{"formula": "NbLaBa2O6", "sg": "C2/m", "case": "under uniaxial strain of +2% in the [010] direction", "measured": "unstrained NbLaBa2O6 (C2/m): volume = 15.61 Å³/atom (300 K, diffraction)", "xc": "PBEsol", "volume [Å³/atom]": 16.0}
{"formula": "ScInO3", "sg": "R3c", "xc": "HSE06", "computed band gap [eV]": 4.40}
{"formula": "Pt2LaSrP2", "sg": "P-3m1", "xc": "PET-OMAD-S (machine-learned potential)", "shear modulus (Hill average) [GPa]": 38.11, "Young's modulus (Hill average) [GPa]": 101.0, "elastic constant C11 [GPa]": 178.4, "elastic constant C12 [GPa]": 97.11, "elastic constant C13 [GPa]": 67.12, "elastic constant C33 [GPa]": 102.9}
{"formula": "BiScO4", "sg": "Cmmm", "xc": "HLE17", "hole mass (harmonic mean over directions) [m_e]": 2.071}
{"formula": "Mn2BaSb2", "sg": "Fmmm", "xc": "PBEsol", "net magnetic moment [μB/atom]": 1.48}
{"formula": "MgSn4Se2Te3", "sg": "R3m", "case": "in the Pb4MgSe2Te3 lattice", "xc": "HSE06", "computed band gap [eV]": 0.39}
{"formula": "VNi", "sg": "Cmmm", "xc": "HISS", "remark": "doubtful: it relaxed to a cell whose proportions differ from the given one's by over 8%; without LO-TO splitting", "highest zone-center phonon frequency [cm-1]": 332}
{"formula": "BSi2As", "sg": "I-42d", "case": "+1.5% biaxial strain in the (001) plane", "xc": "optB86b-vdW", "volume [Å³/atom]": 16.8}
{"formula": "In2LaKBr6", "sg": "R3", "case": "in the KYIn2Br6 lattice", "xc": "HISS+SOC", "computed band gap [eV]": 4.08}
{"formula": "Pt2TiS3Se3", "sg": "Cm", "case": "-0.75% isotropic strain within the (001) plane", "xc": "r²SCAN+D3(BJ)", "lowest optical phonon at the zone centre (negative if imaginary) [cm⁻¹]": 37.81}
{"formula": "SnPbSSe", "sg": "R-3m", "case": "-1% isotropic strain within the (0001) plane", "xc": "r2SCAN", "lowest optical phonon at the zone centre (negative if imaginary) [cm⁻¹]": -37.47}
{"formula": "Zn2PbCs2Te4", "sg": "C2/m", "xc": "HSE06", "computed band gap [eV]": 1.39}